| crystal | symmetry | case | functional | remark | result | expt. |
|---|---|---|---|---|---|---|
| ScAl4As5 | I-4 | - | HSE06 hybrid DFT | without LO-TO splitting | maximum zone-center phonon frequency (no LO-TO splitting) 346 1/cm | - |
| Al3PAs2 | I-4m2 | (110) biaxial strain, ε_∥ = +1.6%, ε_⊥ = 0 | GFN1-xTB (tight binding) | without LO-TO splitting | maximum zone-center phonon frequency (no LO-TO splitting) 384 1/cm | - |
| ordered Zr3In0.5Al0.5 | Pm-3 | - | r2SCAN meta-GGA | - | electron-phonon coupling parameter 0.715; conduction-electron mean free path at room temperature 2.638 nm | - |
| AgBiOTe | P4/nmm | shear strain of +0.75% between the [001] and [110] directions | GGA-PBEsol | doubtful: the differences between the cells may be largely numerical noise or rounding; without LO-TO splitting | maximum zone-center phonon frequency (no LO-TO splitting) 363 1/cm | - |
| Mg4TaNbN6 | Cm | - | DFT-LDA | - | calculated band gap E_g 2.75 eV | - |
| Sc2AlSi2 | Immm | - | r²SCAN+SOC | - | volume 17.5 Å³ per atom | - |
| YAgOTe | R-3m | - | GW (G0W0 from HSE06) | - | calculated direct band gap 1.211 eV | - |
| Cu2ScGaSe4 | I-42m | - | r2SCAN meta-GGA | - | volume 23.0 Å³ per atom | - |
| Sc2H2ClBr3 | P3m1 | - | rVV10 | - | volume 19.0 Å³ per atom | - |
| gallium phosphide (GaP) | P-6m2 | - | PET-OMAD-S (machine-learned potential) | - | volume 17.1 Å³ per atom | GaP (F-43m): volume = 20.24 Å³/atom (diffraction) |
| Sr2RuRhGe2 | P-4m2 | - | PBEsol+DMFT | - | largest long-lived d-shell local moment in the paramagnetic state 0.084 Bohr magnetons; max. instantaneous d moment 1.426 Bohr magnetons; quasiparticle mass enhancement 1.047 | - |
| MgRu2ZnGa2 | P-3m1 | - | DFT-LDA | - | formation energy from the elements -0.20 eV/atom | - |
| Ag3Pt4Zn | I4/mmm | in the Mg3Pt4Zn lattice | DFT-LDA | - | electronic DOS in a window of about ±0.2 eV centered on the Fermi energy 0.518 states/eV per atom | - |
| LiAlSiSe4 | I-4 | - | AM05 | - | calculated band gap E_g 2.68 eV | - |
| HfZrC | Pmn21 | - | HSE06 hybrid DFT | - | volume 16.7 Å³ per atom | - |
| yttrium fluoroselenide (YSeF) | P4/nmm | - | B3LYP | - | calculated direct band gap 2.869 eV | - |
| CuZnGa | P-62m | in the IrZnGa lattice | HSE06 hybrid DFT | - | calculated band gap E_g 0.00 eV | - |
| Au5Sn | R32 | - | TASK | - | calculated band gap E_g 0.00 eV | band gap = 0 eV (a metal, no gap) |
| CrRu2In | R-3m | - | optB86b-vdW | not the ground state | electronic DOS in a window of about ±0.4 eV centered on the Fermi energy 1.039 states/eV per atom; maximum site-projected spin moment 1.628 Bohr magnetons | - |
| FrLiMgTeSe | C2221 | - | r2SCAN meta-GGA | doubtful | m_h* (harmonic average over directions) 1.466 m_0 | - |
| Ni4BiP3Te4 | P3m1 | - | rVV10 | - | C33 56.17 GPa; C44 8.05 GPa; ω_max(Γ) of the simulation cell 273.6 1/cm; E_mix (ref. NiPTe and NiBiTe, both P3m1) 3.419 meV atom⁻¹; Poisson's ratio (Voigt–Reuss–Hill average) 0.364; polycrystalline longitudinal elastic wave velocity v_l 3.074 km s⁻¹ | - |
| Al3PAsSb | Cm | at 0.5 GPa | PET-OMAD-S (machine-learned potential) | - | κ_l,avg (300 K) 26.70 W m-1 K-1; direction-averaged lattice contribution to the thermal conductivity at room temperature with every element isotopically pure 27.05 W m-1 K-1 | - |
| CoNi3 | R-3m | - | HSE06 hybrid DFT | doubtful: the cells may be in different spin or electronic states, so their differences needn't come from the stated change | magnetic moment per atom 1.10 μ_B/atom | CoNi3 (alloy, Fm-3m): saturation moment per atom = 0.9625 μB (magnetic induction) |
| Mg2HgTe3 | Cc | - | PET-OMAD-S (machine-learned potential) | - | B_0 38 GPa | - |